First-principles data

[DFT-PBEsol] LuNi in Pnma, (010)-oriented surface, 4.0 Å thick film: specific surface energy = 1.6 J/m^2
[DFT (r2SCAN)] Hf3Ti4C2N5 in R3m, substitutional O impurity at the N site (site 2 of 5), 6.67% O doping: lattice parameter along the a axis = 3.124 angstrom, c = 53.14 angstrom, average bond length at the dopant site (6 nearest neighbors) = 2.283 angstrom, relative change in volume per atom = 0.288 %
[DFT (r2SCAN)] Y3Sc4N7 in Imm2, substitutional C impurity at the N site (site 3 of 7), substitution level 1/14: calculated largest eigenvalue gap in the neighborhood of the Fermi level = 0.218 eV, calculated gap between the highest occupied and lowest unoccupied levels = 0.000 eV
[DFT-PBEsol] NiCuZnAl in F-43m, (110)-oriented surface, 4.1 Å thick film: vacuum work function = 4.5 eV
[hybrid DFT (HSE06)] TaNb4Se2S2 in C2/m, (001)-oriented surface, 6.9 Å thick film: DOS within ~0.2 eV of EF = 0.479 states/eV per atom
[PET-OMat-S (machine-learned potential)] La2Ni3 in Cmce: average volume per atom = 19 A^3/atom [experimental value: volume = 19.68 Å³/atom (diffraction)]
[DFT (r2SCAN)] chalcopyrite CdSnAs2 (remark: doubtful: the k-mesh, or the interpolation on it, may be too coarse): lattice parameter along the a axis = 6.198 angstrom, c = 11.86 angstrom [experimental value: a = 6.093 Å]
[DFT (r2SCAN)] FeCoNi in P4/mmm, (110) surface, 5.2 Å film: DOS within ~0.2 eV of EF = 0.762 states/eV per atom, DOS spin polarization near EF = -60.35 %, maximum local spin moment = 3.179 Bohr magnetons
[DFT (r2SCAN)] YCu4Zn2 in I4/mmm, (100)-oriented surface, 15.9 Å thick film: vacuum work function = 4.2 eV
[optB86b-vdW] Hf2Si in I4/mcm, substitutional Pd impurity at the Si site, substitution level 1/8: DOS within ~0.4 eV of EF = 0.648 states/eV per atom
[rVV10] HfVS2Se2 in Cm, neutral missing S atom (next to 2 Hf and 1 V), cell size N_atoms = 36: DOS within ~0.4 eV of EF = 0.457 states/eV per atom, DOS spin polarization near EF = 79.76 %, net magnetic moment of the simulation cell (spin only) = 8 Bohr magnetons, maximum local spin moment = 1.463 Bohr magnetons
[DFT-PBEsol] 6H-perovskite Ba3CaRu2O9, neutral Ni interstitial, 30-atom cell, μi = μi(pure element) (remark: not the ground state): formation energy E_f = 1.5 eV
[DFT (r2SCAN)] In4Ga3As6Sb in Cm, substitutional Se impurity at the As site (site 2 of 6), substitution level 1/18 (remark: doubtful): ΔE_sub = 0.1 eV
[DFT-PBEsol] Zr3NbCu2 in P4/mmm, substitutional Ta impurity at the Nb site, substitution level 1/4: DOS within ~0.4 eV of EF = 1.131 states/eV per atom
[DFT (r2SCAN)] Rb2GeF6 in P63mc, Ba substituting for Rb (site 1 of 2), 1 in 8 (remark: doubtful: the cell isn't fully relaxed): net magnetic moment of the simulation cell (spin only) = 1 Bohr magnetons, maximum local spin moment = 0.279 Bohr magnetons
[rVV10] Bi3Sb3S4Te5 in P1, sheet, 2 layers (remark: doubtful): EA = 4.6 eV
[r²SCAN0] Si2PN in P2/m (remark: doubtful: it includes the strain energy of another functional's geometry): excess enthalpy over a mechanical mixture of Pnnm SiN and Pnnm SiP = 272.6 meV per atom
[DFT-PBEsol] Ca2ZnNAs in P21/m, (010)-oriented surface, 3.8 Å thick film: ionization potential = 2.9 eV
[DFT-PBEsol] CrNi5 in P4/mmm, (110) surface, 5.2 Å film (remark: doubtful): average nearest-neighbour interatomic distance = 2.411 angstrom, separation of the film's two opposite outermost atomic planes = 3.403 angstrom, separation of the closest pair of atoms = 2.402 angstrom
[DFT (r2SCAN)] LaYRhCu in F-43m, (110) surface, 12.3 Å film: average nearest-neighbour interatomic distance = 2.854 angstrom, separation of the film's two opposite outermost atomic planes = 10.46 angstrom, separation of the closest pair of atoms = 2.646 angstrom
[DFT-PBEsol] ScRh6P4 in P-6: DOS within ~0.4 eV of EF = 0.471 states/eV per atom
[DFT-PBEsol] LiTbCu2P2 in C2/m: lattice parameter along the a axis = 6.810 angstrom, unit-cell edge length b = 3.932 angstrom, c = 6.472 angstrom
[DFT-PBEsol] MnGaSi in I4/mmm: DOS within ~0.2 eV of EF = 0.662 states/eV per atom, Voigt–Reuss–Hill shear modulus = 78.89 GPa, Hill Young's modulus EH = 201.6 GPa, second-order elastic constant C11 = 257.3 GPa, second-order elastic constant C12 = 111.9 GPa, second-order elastic constant C13 = 90.99 GPa
[DFT-PBEsol] K2ScRuO6 in Fm-3m, Ca substituting for Sc, 1 in 4: ΔE_sub = 3.3 eV